Crystal  Symmetry  Functional  Remark  Result  measured
AgPbOBr  P4/nmm  r²SCAN+rVV10  -  energy of formation -0.85 eV per atom  -
SrGaSn  P63/mmc  r²SCAN  -  volume 28.4 Å³ per atom  volume 27.91 Å³/atom (diffraction)
(AsCl4)(AsF6)  P4/n  r²SCAN+D4  -  volume 19.0 Å³ per atom  -
Tm(OH)3  Pna21  optB86b-vdW  -  volume 9.7 Å³ per atom  -
sodium cyanide  R3m  r²SCAN  -  density 1.73 g/cm³; cohesive energy 4.70 eV/atom  NaCN (cubic, Fm-3m): density 1.6 g/cm³
Ba3Tm2S6  R-3c  HSE  -  energy of formation -2.36 eV per atom  -
NiMnO3  P21/m  r²SCAN+rVV10  -  volume 10.2 Å³ per atom  -
Li3Ni4CoO8  C2/m  r²SCAN  the magnetic order is undecided  net moment 0.12 μB per atom  -
Ir3Te8  R-3  r²SCAN  -  volume 24.9 Å³ per atom  -
NiFe(CN)4  Cmmm  r²SCAN  -  density 2.18 g/cm³; energy above competing phases 353 meV/atom; cohesive energy 5.58 eV/atom  -
Tl2ScCrF6  I4/mmm  r²SCAN+U  -  volume 16.7 Å³ per atom  -
FeRh2Zn  P4/mmm  r²SCAN  -  volume 13.2 Å³ per atom  -